BePS4Y3 [P-43m], (001) biaxial strain, ε = -4.5%
functional: DFT (r2SCAN)
theoretical band gap: 1.51 eV

NiAs-type BiNi, uniaxial strain ε = -1% along [0001]
functional: DFT (LDA)
theoretical band gap: 0.00 eV
experiment: unstrained BiNi (B8_1, P63/mmc): band gap = 0 eV (a metal, no gap)

PbHfO3 [Pm-3m], on the lattice of PbTiO3
functional: PBE+U
theoretical band gap: 2.48 eV
experiment: unstrained PbHfO3 (perovskite, Pbam): band gap = 3.4 eV (optical measurement)

AlNbO6Pb2 [Pmm2]
functional: mBJ
theoretical band gap: 2.02 eV

RbLaAu4O8 [I-4], -1.2% biaxial strain in the (001) plane
functional: WC
theoretical band gap: 1.37 eV

GeH2 [P43212]
functional: HSE06@PBE
remark: doubtful: the k-points may have missed a band edge, or a crossing of bands
theoretical band gap: 1.60 eV

ordered Mg0.5Cd0.5S0.5Te0.5 [P3m1], (0001) biaxial strain, ε = +1%
functional: hybrid DFT (HSE06)
theoretical band gap: 1.56 eV

Li7O6Zr [R3]
functional: WC
theoretical band gap: 0.00 eV

WRe7 [P2/m], on the lattice of WMo7
functional: DFT (PBEsol)
theoretical band gap: 0.00 eV

wurtzite CSi, (11-20) biaxial strain, ε = -1%
functional: HSE06@PBE
theoretical band gap: 3.19 eV
experiment: unstrained CSi (2H, P63mc): band gap = 3.33 eV (indirect)

O6SnSr2Ti [P4/mmm], same cell size and shape as Ba2TiSnO6
functional: DFT (r2SCAN)
theoretical band gap: 2.56 eV

InO3Sc [P3m1]
functional: PBE0
theoretical band gap: 4.09 eV

rutile O2Sn [P4_2/mnm]
functional: PBE0@PBE
theoretical band gap: 3.44 eV
experiment: band gap = 3.6 eV (n-type)

InPb4PdY2 [P4/mmm]
functional: PBE+SOC
theoretical band gap: 0.00 eV

C49 TiSi2 [Cmcm], +0.75% biaxial strain in the (001) plane
functional: TPSS
theoretical band gap: 0.00 eV
experiment: unstrained TiSi2 (C49, Cmcm): band gap = 0 eV (metallic, no gap)

ordered PbS0.75Se0.25, isolated sheet
functional: hybrid DFT (HSE06)
theoretical band gap: 1.42 eV

MgW2 [Fd-3m]
functional: DFT (PBE)
theoretical band gap: 0.00 eV

Cl2Co, isolated sheet
functional: RPBE
theoretical band gap: 0.61 eV

Mo3WS8, sheet, +1.6% biaxial strain in its plane
functional: HSE06@PBE
theoretical band gap: 1.87 eV

NbSe8W3 [Pmm2], uniaxial strain ε = +2.4% along [100]
functional: rev-vdW-DF2
theoretical band gap: 0.00 eV

ordered AlAs0.5P0.5 [P3m1], (10-10) biaxial strain, ε = +3%
functional: LDA (VWN)
theoretical band gap: 1.22 eV

α-GeTe [R3m], (0001) biaxial strain, ε = +3%
functional: HSE06@PBE
theoretical band gap: 0.54 eV
experiment: unstrained GeTe (R3m): optical gap = 0.5 eV

BeSeTeZn [P3m1], +1.5% (0001) biaxial strain, out-of-plane dimension fixed
functional: PBE+D3(BJ)
theoretical band gap: 1.35 eV

FeSe [R-3m]
functional: DFT (LDA)
theoretical band gap: 0.00 eV